- InGa2TeSSe (Cm): r2SCAN+D3(BJ) average nearest-neighbor distance around Te (CN = 3) 2.680 Å, average nearest-neighbor distance around S (CN = 3) 2.453 Å
- Al6GaP7 (R3m): DFT-PBEsol directionally averaged long-wavelength refractive index 2.936, Δn (ne − no) -0.009
- CaSrO2 (R-3m): vdW-DF-C09 conduction-band effective mass 0.51 m_0
- HgCdTe2 (P-4m2): DFT (r2SCAN) a-axis length 4.648 Å, c-axis lattice parameter 6.548 Å, volumetric mass density 6.669 g/cm^3, ⟨dNN⟩ 2.841 Å
- Mo3W (P4/nmm): DFT-PBEsol bulk resistivity at room temperature 6.1 μΩ cm
- Ta2Si (ditantalum silicide) (I4/mcm): r2SCAN+SOC density of states N(E) averaged over approximately EF ± 0.2 eV 0.404 states/eV per atom
- TiPdNiIn (F-43m): r2SCAN+rVV10 density of states N(E) averaged over approximately EF ± 0.2 eV 0.807 states/eV per atom, mean Fermi speed 3.248 10⁵ m/s
- PdNb2 (I4/mcm), -1.6% (001) biaxial strain: DFT (r2SCAN) a-axis length 6.271 Å, c-axis lattice parameter 5.215 Å, volumetric mass density 9.465 g/cm^3, ⟨dNN⟩ 2.633 Å, minimum first-shell coordination distance d_min of Pd 2.608 Å, distance from Pd to its farthest first-shell neighbor 2.723 Å
- LiPt2Au9 (P-3m1): MACE-MPA-0 (machine-learned potential) V/N 17.3 Å³/atom
- ZnCu2GeTeSe3 (P1): SevenNet-l3i5 (machine-learned potential) bulk modulus 57 GPa
- w-boron arsenide, +1% (10-10) biaxial strain: GLLB-SC calculated Eg^dir 2.480 eV; vs expt.: unstrained BAs (zinc blende, F-43m): smallest direct gap 4.12 eV (300 K, spectroscopic ellipsometry)
- CdAg2GeSe2Te2 (C2), +0.5% axial strain in the [010] direction: DFT-PBEsol (remark: doubtful: the gap is so narrow that the bands may be crossed or inverted) calculated VBM–CBM gap 0.04 eV
- BaLi2Te2 (I4/mmm): MACE-MPA-0 (machine-learned potential) C44 11.56 GPa, Poisson's ratio νH in the Hill approximation 0.251, longitudinal wave speed cL in a polycrystal 3.165 km s⁻¹, polycrystalline shear wave velocity 1.825 km s⁻¹, Debye characteristic temperature from elastic data 196.5 K
- Al2In4AsPSb4 (C2): SG4 V/N 29.7 Å³/atom
- BaCd2AgZn (Fmm2): hybrid DFT (HSE06) density of states N(E) averaged over approximately EF ± 0.4 eV 0.549 states/eV per atom
- Ti6Zn4AlCd (C2/m): DFT (LDA) (remark: doubtful: it includes the strain energy of another functional's geometry) Ti3Zn2Cd–Ti3Zn2Al mixing energy (Cmmm endmembers as reference) -0.748 meV atom⁻¹
- Sr2LiNa3Se4 (Cm): hybrid DFT (HSE06) calculated VBM–CBM gap 3.44 eV
- HfTiN2 (Pmmn): hybrid DFT (HSE06) E_f -1.77 eV atom⁻¹
- Cs2CaCl4 (I4/mmm): DFT (r2SCAN) E_f -2.53 eV atom⁻¹
- Rb3K3TeS2Se3 (R3): DFT (r2SCAN) direction-averaged hole mass mh (harmonic mean) 2.175 m_0, highest Γ-point phonon frequency of the simulation cell 359.9 1/cm, RbKTeSe–RbKSSe mixing energy (P3m1 endmembers as reference) 6.637 meV atom⁻¹
- CdBa2O3 (P-3m1): mBEEF direction-averaged hole mass mh (harmonic mean) 1.029 m_0
- Al2GaP3 (P3m1), -1.6% axial strain in the [0001] direction: hybrid DFT (HSE06) calculated VBM–CBM gap 2.14 eV
- Ta8AlGaGe2 (P422), -1.2% biaxial strain in the (001) plane: PET-OMAD-S (machine-learned potential) minimum optical phonon frequency ω_min at the Γ point (imaginary modes negative) 87.07 1/cm
- Al4CuIr (I422): hybrid DFT (HSE06) calculated VBM–CBM gap 0.00 eV
- RuBaSb (P4/nmm): r2SCAN+D3(BJ) E_f -0.56 eV atom⁻¹
- SnGaSb (P-3m1), -3% axial strain in the [1-100] direction: DFT (r2SCAN) a-axis length 4.374 Å, c-axis lattice parameter 10.94 Å, volumetric mass density 5.569 g/cm^3, ⟨dNN⟩ 2.633 Å, minimum first-shell coordination distance d_min of Sb 2.683 Å, distance from Sb to its farthest first-shell neighbor 2.824 Å
- W5Al2 (R-3m): hybrid DFT (HSE06) calculated VBM–CBM gap 0.00 eV
- NiFePt2Ca4N2 (I4/mmm): MS-PBEl (remark: doubtful: it includes the strain energy of another functional's geometry) E_f -0.56 eV atom⁻¹
- NaGaGeSeS3 (P1): r2SCAN+D3(BJ)-ATM (remark: doubtful: it includes the strain energy of another functional's geometry) E_f -0.84 eV atom⁻¹
- Ni4VNb3 (I4mm): PET-OMat-S (machine-learned potential) polycrystalline shear wave velocity 2.380 km s⁻¹, Debye characteristic temperature from elastic data 331.3 K
- In5P3AsSb (R3m): DFT-PBEsol minimum optical phonon frequency ω_min at the Γ point (imaginary modes negative) 27.97 1/cm, lattice thermal conductivity κ⊥ (normal to c) at 300 K 10.44 W m⁻¹ K⁻¹
- AlTiAu2 (P4/mmm): optB88-vdW density of states N(E) averaged over approximately EF ± 0.2 eV 0.583 states/eV per atom, electron spin polarization in an energy window around EF 7.11 %, highest spin magnetic moment among all atomic sites 0.847 μ_B